Simulation summary

## defect chalcopyrite In2Te4Zn, under an applied pressure of 1.5 GPa
r²SCAN results
cell volume per atom: 32.8 Å³ per atom

## F2HfN2Zr (P-4m2, no. 115)
rVV10 results
cell volume per atom: 11.8 Å³ per atom

## orthorhombic BaBr2 (Pnma)
PBEsol results
cell volume per atom: 32.7 Å³ per atom
measured: volume 33.90 Å³/atom (diffraction)

## Al2O3 (R-3, no. 148)
LDA results
cell volume per atom: 8.8 Å³ per atom
measured: Al2O3 (R-3c): volume 8.48 Å³/atom (diffraction)

## Mg4MnO5 (I4/mmm, no. 139)
PBEsol results
cell volume per atom: 9.6 Å³ per atom

## Al2Au2PdSb (P-4m2, no. 115)
LDA results
cell volume per atom: 19.4 Å³ per atom

## BiLiO2 (R-3m, no. 166)
PBE results
cell volume per atom: 13.8 Å³ per atom
measured: BiLiO2 (Ibam): volume 14.51 Å³/atom (diffraction)

## sulvanite-type Cu3TaSe4 (P-43m)
PBE results
cell volume per atom: 23.6 Å³ per atom

## AsF6Li (R-3, no. 148)
PET-OMat-S (machine-learned potential) results
cell volume per atom: 12.7 Å³ per atom

## NbS3TeW (P3m1, no. 156)
PBE+D3(BJ) results
cell volume per atom: 19.2 Å³ per atom

## TiNi2Zn (Pmmm)
PBE results
cell volume per atom: 12.9 Å³ per atom

## LuCd3 (Fm-3m), at 3 GPa
SevenNet-l3i5 (machine-learned potential) results
cell volume per atom: 21.5 Å³ per atom
measured: LuCd3 (Cmcm) at ambient pressure: volume 22.39 Å³/atom (diffraction)

## alpha-Ga2O3 (R-3c), +1.5% biaxial strain in the (0001) plane
GFN1-xTB (tight binding) results
cell volume per atom: 10.6 Å³ per atom
measured: unstrained Ga2O3 (C2/m): volume 10.44 Å³/atom (273 K, diffraction)

## HfSe4Ta (C2/m, no. 12), ε_biax = -3% in the (001) plane
PBE+D3(BJ) results
cell volume per atom: 21.4 Å³ per atom

## CuGe3Te4 (Cmmm, no. 65)
LDA results
cell volume per atom: 23.6 Å³ per atom

## 2H-Si0.5Ge0.5, ε_biax = +2.4% in the (10-10) plane
GFN1-xTB (tight binding) results
cell volume per atom: 23.9 Å³ per atom

## ordered ZnS0.5Se0.5 (R3m, no. 160), under an applied pressure of 1 GPa
PBEsol results
cell volume per atom: 20.4 Å³ per atom

## orthorhombic FeSe2
PBE results
cell volume per atom: 16.7 Å³ per atom
measured: volume 16.61 Å³/atom (diffraction)

## Co2PdPt (Cmmm, no. 65), treated as non-magnetic
PBE results
cell volume per atom: 13.0 Å³ per atom

## ScGaO3 (Pm-3m)
PBE results
cell volume per atom: 13.4 Å³ per atom

## Zr3NbC4 (R-3m), -1% biaxial strain in the (0001) plane
r²SCAN results
cell volume per atom: 12.4 Å³ per atom

## LiPN2 (I-42d)
PET-MAD-S 1.6 (machine-learned potential) results
cell volume per atom: 9.3 Å³ per atom
measured: volume 9.31 Å³/atom (diffraction)

## AlGa5P6 (P3m1, no. 156), ε_biax = -1% in the (0001) plane
PET-OMat-S (machine-learned potential) results
cell volume per atom: 20.6 Å³ per atom

## TiWNi4 (C2/m), -2% biaxial strain in the (010) plane
PBE results
cell volume per atom: 12.3 Å³ per atom

## Cu2Sc (I4/mmm, no. 139), ε_biax = +1.6% in the (001) plane
PBE results
cell volume per atom: 15.6 Å³ per atom

## GePt3Si3Ti (Pm, no. 6), uniaxial strain ε = +1% along [010]
PBEsol results
cell volume per atom: 15.4 Å³ per atom

## NTaZr (P4/nmm, no. 129)
r²SCAN results
cell volume per atom: 14.8 Å³ per atom

## Ti2NbN3 (C2/m)
PBEsol results
cell volume per atom: 9.7 Å³ per atom

## N5W3Zr2 (R-3m, no. 166)
PBE results
cell volume per atom: 11.0 Å³ per atom

## ordered In0.5Ga0.5N (P3m1, no. 156)
PBE+D3(BJ) results
cell volume per atom: 13.8 Å³ per atom

## Cs2GaI6Li (P4/mmm, no. 123)
PET-MAD-S 1.6 (machine-learned potential) results
cell volume per atom: 39.9 Å³ per atom

## MoPb2 (P6_222, no. 180)
SevenNet-l3i5 (machine-learned potential) results
remark: doubtful: it relaxed to a cell whose proportions differ from the given one's by over 8%
cell volume per atom: 23.6 Å³ per atom